Simulation summary

[HSE06] Al2GeO5 in Pnnm: computed least direct gap = 5.70 eV
[HSE06] Ba₅In₂Sb₆ in Pbam: computed least direct gap = 0.45 eV
[HSE06] orthorhombic SiP2 in Pbam: computed least direct gap = 1.87 eV [expt.: optical gap = 1.89 eV (300 K, optical absorption)]
[HSE06] AgCd₂AlTe₄ in I4̄: computed least direct gap = 1.70 eV
[HSE06] GeBr₂F₂ in C2/c: computed least direct gap = 4.86 eV
[HSE06] MgNb2O6 in Pbcn: computed least direct gap = 5.30 eV, computed band gap with spin-orbit coupling = 5.30 eV, density = 5.00 g/cm³, energy above competing phases = -43 meV/atom [expt.: optical gap = 4.2 eV (single crystal, 15 K, optical absorption edge), density = 4.99 g/cm³ (magnocolumbite)]
[r2SCAN+U] NiGeO3 in R3c: computed least direct gap = 2.23 eV
[HSE06] AlPSe₂S₂ in C2: computed least direct gap = 3.04 eV